Simulation summary

[SOGGA] KNaZn2P2 (space group P-3m1): formation energy from the elements = -0.37 eV per atom
[r²SCAN] BaCa2LaAu (space group P4/mmm): formation energy from the elements = -0.32 eV per atom
[PET-OMAD-S (machine-learned potential)] GaInPdRu (space group Pmmm): formation energy from the elements = -0.34 eV per atom
[revTPSS] ordered Sr0.5Ca0.5S (space group R-3m) (remark: doubtful: it includes the strain energy of another functional's geometry): formation energy from the elements = -2.26 eV per atom
[r²SCAN] ordered Ti0.25Zr0.75 (space group Pmm2): formation energy from the elements = 0.05 eV per atom
[GGA-PBEsol] AuK2H5 (space group I4mm): formation energy from the elements = -0.20 eV per atom
[optB86b-vdW] Ti5W (space group P4/mmm): formation energy from the elements = 0.07 eV per atom
[GGA-PBEsol] In2GaLaO6 (space group R-3): formation energy from the elements = -2.10 eV per atom
[MACE-MPA-0 (machine-learned potential)] IrBaO2 (space group Cmcm): formation energy from the elements = -1.62 eV per atom
[OFR2] AlRu (space group P4/mmm): formation energy from the elements = -0.64 eV per atom; vs experimental value: AlRu (Pm-3m): formation enthalpy -124.1 kJ/mol (powder, direct synthesis calorimetry)
[HSE] NiZr2P (space group Amm2): formation energy from the elements = -1.09 eV per atom
[r2SCAN+SOC] ScTaP2 (space group I41/amd): formation energy from the elements = -1.13 eV per atom
[PET-MAD-S 1.6 (machine-learned potential)] NbZrSi (space group Ima2): formation energy from the elements = -0.72 eV per atom
[BLYP] Cu2AuNi (space group R3m): formation energy from the elements = 0.14 eV per atom
[r²SCAN] CdSrCs2Cl6 (space group Fm-3m): formation energy from the elements = -2.19 eV per atom
[HSE] InK2F5 (space group P4/mmm): formation energy from the elements = -2.75 eV per atom
[r2SCAN+rVV10] Ga2Al4Ca3 (space group P-62m): formation energy from the elements = -0.39 eV per atom
[r²SCAN] Zn3Mg3S2Se2Te2 (space group P1): formation energy from the elements = -1.04 eV per atom
[r²SCAN] CuAgScSi (space group F-43m): formation energy from the elements = -0.18 eV per atom
[GGA-PBEsol] Sr2MgSb2 (space group Cmc21): formation energy from the elements = -0.94 eV per atom
[GGA-PBEsol] Cd4MgSe2Te3 (space group R3m): formation energy from the elements = -0.53 eV per atom
[r²SCAN] V2NbSi6 (space group C222): formation energy from the elements = -0.46 eV per atom
[rVV10] PbPtS3Te (space group P3m1): formation energy from the elements = -0.24 eV per atom
[PET-MAD-S 1.6+D3(BJ) (machine-learned potential)] HgBaKSb (space group F-43m): formation energy from the elements = -0.82 eV per atom